Simulation summary

We ran DD-RSH-CAM on SnC [P4₂/mnm] and found that its computed electronic band gap is 1.6 eV.
We ran r2SCAN+D3(BJ) on chalcopyrite CuBSe₂ ((001) biaxial strain, ε = +0.5%) (remark: without LO-TO splitting) and found that its highest Γ-point phonon frequency is 586 cm^-1.
We ran GGA-PBEsol on BaCdW₂O₈ [I4̄m2] (remark: doubtful) and found that its harmonic average of the effective mass of holes over crystal directions is 2.382 m0.
We ran WC on Na4BaSb2 [R-3m] and found that its computed electronic band gap is 0.8 eV.
When TiNbWAl₉ [Fmm2] is calculated with rev-vdW-DF2, the mean density of states in a window of roughly ±0.4 eV centred on E_F is 0.236 states/eV per atom.
We ran GGA-PBEsol on Zr₂Zn₂Sn [Cmmm] and found that its longitudinal sound speed in the polycrystalline material is 5.008 km s⁻¹, its polycrystalline shear wave velocity is 2.773 km s⁻¹ and its Debye temperature from elastic constants is 348.7 K.
When InSn₂Te₃ [P3̄m1] is calculated with DFT-LDA, the computed electronic band gap is 0.0 eV.
We ran r2SCAN meta-GGA on LiSbS [P2₁/m] and found that its V/N is 23 A^3/atom.
When BeLiAgGeS₄ [I4̄] is calculated with CAM-B3LYP+SOC, the computed E_g^dir is 5.330 eV, the Voigt–Reuss–Hill shear modulus is 30.77 GPa, the Young's modulus (Voigt–Reuss–Hill average) is 79.07 GPa, the elastic stiffness coefficient c11 is 89.47 GPa, the elastic stiffness coefficient c12 is 56.09 GPa and the elastic stiffness coefficient c13 is 41.51 GPa.
When HgSnSe [P3m1] is calculated with HISS (remark: doubtful: the gap is so narrow that the bands may be inverted), the harmonic average of the effective mass of holes over crystal directions is 0.370 m0.
When Ca₂Zn₄B₄ON [Cmmm] is calculated with PET-OMat-S (machine-learned potential), the bulk modulus K is 110 GPa.
When RbHgBiBr₃Cl₃ [P1] is calculated with LAK (remark: doubtful: it includes the strain energy of another functional's geometry), the heat of formation is -1.2 eV/atom.
We ran HSE06 hybrid DFT on tetragonal Sr₂MgMoO₆ and found that its V/N is 12 A^3/atom. Experiment gives Sr2MgMoO6 (P-1) a volume of 12.27 Å³/atom (diffraction).
When Mg₆Pd₂Cu [P3̄m1] is calculated with optB88-vdW (remark: doubtful: it includes the strain energy of another functional's geometry), the heat of formation is -0.4 eV/atom.
We ran TM on PdO₂F [C222₁] (in the NiO₂F lattice) and found that its mean density of states in a window of roughly ±0.2 eV centred on E_F is 0.381 states/eV per atom.
We ran PET-OMAD-S (machine-learned potential) on ScIn₃GaN₅ [R3m] (remark: without LO-TO splitting) and found that its highest Γ-point phonon frequency is 661 cm^-1.
When Ge2AlTaO6 [Pmm2] is calculated with HSE06 hybrid DFT, the computed E_g^dir is 3.400 eV.
When Nb₂AlC MAX phase [P6₃/mmc] is calculated with GGA-PBEsol, the V/N is 14 A^3/atom.
When NiZnAs [F4̄3m] is calculated with GGA-PBEsol, the computed electronic band gap is 0.0 eV.
We ran optB88-vdW on CaCdCu₄O₆ [Pmm2] and found that its heat of formation is -1.3 eV/atom.
We ran PET-MAD-S 1.6 (machine-learned potential) on TiNb2Al9 [Fmmm] and found that its bulk modulus K is 114 GPa.
When Ag3PS4 [Pmn21] (-1% biaxial strain in the (100) plane) is calculated with HISS, the computed electronic band gap is 2.9 eV. As measured, unstrained Ag3PS4 (Pmn21) has an optical gap of 2.43 eV (at room temperature, by diffuse reflectance).
When ZnLa2SiO6 [R-3] is calculated with r2SCAN meta-GGA, the ε_s is 27.
When CuSiSbS [R3m] is calculated with HSE06 hybrid DFT, the computed E_g^dir is 1.693 eV.